Simulation summary

Q: What does GGA-PBE give for CdPtGe2O4 (space group Cm, No. 8)?
A: The D(E) averaged from about 0.2 eV below to about 0.2 eV above E_F is 0.240 states/eV per atom.

Task: estimate the GGA-PBE result for SrPbTi2O6 (space group Pmm2, No. 25).
Answer: mean atomic volume 14 Å³ per atom

Task: estimate the LDA result for ordered Ba0.5Sr0.5Au5 (space group P6/mmm, No. 191).
Answer: D(E) averaged from about 0.4 eV below to about 0.4 eV above E_F 0.371 states/eV per atom

Task: estimate the GGA-PBEsol result for W4Mo2Ir3Ag3 (space group Pm, No. 6) (-1% (001) biaxial strain).
Answer: mean atomic volume 15 Å³ per atom

Task: estimate the GGA-PBE result for HgIn (space group R-3m).
Answer: lattice parameter along the a axis 3.679 Å, lattice constant c 13.93 Å, crystal density 9.623 g/cm³ and average nearest-neighbor distance 3.147 Å
As measured, it has a = 3.576, c = 13.068 Å (diffraction).

Q: What does PET-OMAD-S (machine-learned potential) give for BaSrNI (space group R3m)?
A: The polycrystalline shear modulus in the Voigt-Reuss-Hill approximation is 20.81 GPa, the Young's modulus (Voigt–Reuss–Hill average) is 52.98 GPa, the elastic modulus C11 is 69.91 GPa, the elastic modulus C12 is 25.18 GPa, the elastic modulus C13 is 22.44 GPa and the elastic modulus C33 is 70.65 GPa.

Task: estimate the r²SCAN result for ordered W0.5Mo0.5N (space group Pmm2, No. 25) (-0.75% uniaxial deformation along [100]).
Answer: D(E) averaged from about 0.2 eV below to about 0.2 eV above E_F 0.504 states/eV per atom, average electron speed at the Fermi level 5.598 10⁵ m/s, strain energy E_s 1.040 meV per atom and axial stress under uniaxial loading (tensile positive) -4.226 GPa

Task: estimate the GGA-PBE result for K2HCl (space group P4/mbm).
Answer: computed energy gap 3.4 eV

Task: estimate the GGA-PBEsol result for cubic cesium cadmium chloride.
Answer: electron effective mass m* 0.24 m0

Task: estimate the LDA result for Mn3ZnTe4 (space group P-43m, No. 215).
Answer: mean atomic volume 28 Å³ per atom

Task: estimate the PET-OMat-S+D3(BJ) (machine-learned potential) result for zinc-blende indium phosphide (+2% (001) biaxial strain).
Answer: strain energy E_s 4.896 meV per atom and direction-averaged in-plane stress σ_ip (positive for tension) 1.540 GPa

Task: estimate the PET-OMAD-S (machine-learned potential) result for Cd3BeSe3Te (space group P3m1).
Answer: heat of formation -0.5 eV/atom